{"formula": "Al3CuPt4", "sg": "No. 10", "xc": "optB86b-vdW", "mean atomic volume [Å³ per atom]": 14.3}
{"formula": "Ag2SbGaTe4", "sg": "No. 39", "xc": "DFT-r2SCAN", "mean atomic volume [Å³ per atom]": 34.0}
{"formula": "SnSO3", "sg": "No. 11", "xc": "DFT (LDA)", "mean atomic volume [Å³ per atom]": 13.3}
{"formula": "Cu3Ba2", "sg": "No. 166", "xc": "DFT-PBEsol", "mean atomic volume [Å³ per atom]": 27.2}
{"formula": "PbHg5Se6", "sg": "C2/m", "xc": "DFT-PBEsol", "mean atomic volume [Å³ per atom]": 23.7}
{"formula": "Hg2Cd2S3Te", "sg": "No. 47", "xc": "DFT-PBEsol", "mean atomic volume [Å³ per atom]": 21.9}
{"formula": "BiCd2AcO6", "sg": "No. 146", "case": "R3 chemical order, 62% hetero-pairs", "xc": "DFT-r2SCAN", "mean atomic volume [Å³ per atom]": 14.9}
{"formula": "Co2Y2LaB2O3", "sg": "No. 139", "xc": "SOGGA", "mean atomic volume [Å³ per atom]": 12.2}
{"formula": "Ce2S2Te", "sg": "No. 164", "xc": "DFT-r2SCAN", "mean atomic volume [Å³ per atom]": 29.3}
{"formula": "In2O3", "sg": "Pbca", "xc": "DFT-r2SCAN", "mean atomic volume [Å³ per atom]": 12.5, "lab value": "In2O3 (R-3c): volume 12.61 Å³/atom (diffraction)"}
{"formula": "LiK2As", "sg": "No. 63", "xc": "DFT-PBEsol", "mean atomic volume [Å³ per atom]": 29.8}
{"formula": "ScTaCoSi2", "sg": "C2/m", "case": "at 4 GPa", "xc": "SevenNet-l3i5 (machine-learned potential)", "mean atomic volume [Å³ per atom]": 14.7}
{"formula": "BiMgKF6", "sg": "No. 149", "case": "at 3 gigapascals", "xc": "DFT-PBEsol", "mean atomic volume [Å³ per atom]": 15.8}
{"formula": "GeSi3C3", "sg": "No. 160", "case": "at 10 gigapascals", "xc": "DFT-PBEsol", "mean atomic volume [Å³ per atom]": 11.3}
{"formula": "PtRh2Sc3", "sg": "No. 123", "case": "under biaxial strain of -1% in the (001) plane", "xc": "DFT (LDA)", "remark": "doubtful: the k-mesh, or the interpolation on it, may be too coarse", "mean atomic volume [Å³ per atom]": 16.0}
{"formula": "Ni5Mn3", "sg": "No. 65", "case": "ε_[010] = -2%, uniaxial", "xc": "DFT-PBEsol", "mean atomic volume [Å³ per atom]": 11.2}
{"formula": "Al3Co2W3", "sg": "No. 189", "case": "under biaxial strain of +1.2% in the (11-20) plane", "xc": "MACE-MPA-0 (machine-learned potential)", "mean atomic volume [Å³ per atom]": 14.2}
{"formula": "Cd6Cs3Rb3AsP5", "sg": "No. 157", "case": "ε_[1-100] = -2.25%, uniaxial", "xc": "DFT-r2SCAN", "mean atomic volume [Å³ per atom]": 31.5}
{"formula": "GaCuSi2O6", "sg": "No. 146", "xc": "DFT-r2SCAN", "mean atomic volume [Å³ per atom]": 8.9}
{"formula": "ZnSc2Sb4", "sg": "No. 115", "xc": "PET-MAD-S 1.6 (machine-learned potential)", "mean atomic volume [Å³ per atom]": 24.1}
{"formula": "Ni5Pt4", "sg": "No. 139", "case": "under biaxial strain of +1.6% in the (001) plane", "xc": "SevenNet-l3i5 (machine-learned potential)", "mean atomic volume [Å³ per atom]": 13.3}
{"formula": "Ni13Pd3", "sg": "No. 187", "xc": "MEAM (force field)", "mean atomic volume [Å³ per atom]": 11.8}
{"formula": "C2P2O6Te2", "sg": "No. 15", "case": "at 6 gigapascals", "xc": "rVV10", "mean atomic volume [Å³ per atom]": 12.3}
{"formula": "Al3Co3Nb2", "sg": "No. 99", "case": "ε_[110] = +0.75%, uniaxial", "xc": "PET-MAD-S 1.6 (machine-learned potential)", "mean atomic volume [Å³ per atom]": 13.6}